Calculated properties

When C3Ta2Ti (No. 71) ((010) biaxial strain, ε∥ = -1.5%, ε⊥ = 0) is calculated with PBE, the calculated VBM–CBM gap is 0.00 eV.
When Cs2SnICl5 (I4mm) is calculated with PBEsol, the calculated Eg^dir is 1.639 eV.
When LiNa2Ni3O6 (No. 2) (biaxially strained by -4.5% in the (010) plane) is calculated with r2SCAN, the mean density of states in a window of roughly ±0.4 eV centred on EF is 0.203 states/eV per atom, the degree of spin polarisation around EF is 99.90 % and the highest spin moment of any atom is 0.864 μ_B.
When CuPt-ordered InAlP2 (R3m) (+2.25% uniaxial strain along [11-20]) is calculated with GW (G₀W₀@LDA), the calculated Eg^dir is 1.930 eV. In the lab, Al0.5In0.5P (alloy, F-43m) shows a smallest direct gap of 2.69 eV (film, 5 K).
When CuIn2 (No. 38) (under 0.5 GPa pressure) is calculated with LDA, the mean density of states in a window of roughly ±0.2 eV centred on EF is 0.382 states/eV per atom.
When anatase titania (shear strain of +1.5% between the [110] and [001] directions) is calculated with PBEsol, the E_strain is 0.366 meV/atom and the τ is 0.680 GPa.
We ran LAK on CSW4 (No. 119) (remark: doubtful: it includes the strain energy of another functional's geometry) and found that its formation energy from the elements is 0.60 eV per atom.
We ran LDA on tin(IV) selenide (No. 194) (remark: doubtful: it includes the strain energy of another functional's geometry) and found that its relative energy (octahedral 1T polymorph taken as zero) is 179.6 meV/atom.
We ran r2SCAN on ordered NiGe0.25Si0.75 (No. 6) and found that its mean density of states in a window of roughly ±0.2 eV centred on EF is 0.260 states/eV per atom.
When Ge2Se2SnTe (No. 71) is calculated with MACE-MPA-0 (machine-learned potential), the formation energy from the elements is -0.22 eV per atom.
When Cu6NiPt (No. 123) is calculated with rSCAN, the mean density of states in a window of roughly ±0.2 eV centred on EF is 0.466 states/eV per atom.
When InPSr (No. 187) is calculated with PET-OMat-S (machine-learned potential), the formation energy from the elements is -0.47 eV per atom.